DFT results

Within r2SCAN, Zr7Cr6 (R-3m) is found to have a density of 7.096 g/cm³, a mean distance to the nearest neighbour of 2.668 Å, a lattice constant a of 5.062 Å, a lattice constant c of 30.07 Å and a mean distance from the Zr site to its first shell of neighbours of 3.052 Å. Ca3LaTe4 (Cmmm) was studied in PET-OMAD-S (machine-learned potential), where its formation energy equals -1.57 eV per atom. Within r2SCAN, NpPd2Si2 (I4/mmm) (remark: not the ground state) is found to have a net magnetic moment of 0.80 μB per atom. Within r2SCAN, CaCoFeGe2 (I-4m2) is found to have a net magnetic moment of 0.76 μB per atom. Sc3Cd2In (P4/mmm) was studied in LDA (remark: doubtful: it includes the strain energy of another functional's geometry), where its formation energy equals -0.42 eV per atom. Within MS0, VTiMoS6 (P3m1) is found to have a net magnetic moment of 0.11 μB per atom. CaNi3O4 (Pm-3n) was studied in CHGNet 0.3.0 (machine-learned potential), where its volume equals 11.1 Å³ per atom. C6H2Cl4 (P2_1/c) was studied in PET-MAD-S 1.6+D3(BJ) (machine-learned potential) (remark: doubtful: it relaxed to a cell whose proportions differ from the given one's by over 8%), where its volume equals 16.0 Å³ per atom. In the lab, C6H2Cl4 (P21/c) shows a volume of 15.79 Å³/atom (200 K, diffraction). Within HSE06, AgRbK2Cl4 (P2/m) is found to have a volume of 31.7 Å³ per atom. Within LDA, Pb2ZrTiN4 (P4mm) (on the lattice of Ba2ZrTiN4) is found to have a calculated band gap of 0.49 eV. Within WC, Sc4Ru (I4/m) (on the lattice of Sc4Co) is found to have a density of states within about 0.2 eV of the Fermi level of 1.105 states/eV per atom. Within PBEsol, Mo4GaGeC2 (P-6m2) is found to have a volume of 13.0 Å³ per atom. Hf3TaS2Se4Te2 (P3m1) was studied in r2SCAN+D3(BJ), where its density equals 7.543 g/cm³, its mean distance to the nearest neighbour equals 2.648 Å, its lattice constant a equals 3.615 Å and its mean distance from the Hf site to its 6 nearest neighbours equals 2.693 Å. Within PBEsol, Zn2PN3 (Cmc21) (+2.4% uniaxial strain along [100]) is found to have a mean electron effective mass of 0.32 electron masses. W3Ge (Pm-3n) was studied in N12, where its bulk modulus equals 284 GPa. MnFe (R-3m) was studied in PBEsol, where its net magnetic moment equals 0.08 μB per atom.